Task: estimate the DFT-LDA result for ZrMoZn6 (P4/mmm).
Answer: volume 15 Å3/atom

Experimentally, BaAl2Te4 (P4/nbm) has a volume of 34.77 Å³/atom (diffraction).
Task: estimate the rev-vdW-DF2 result for BaAl2Te4 (I422).
Answer: volume 36 Å3/atom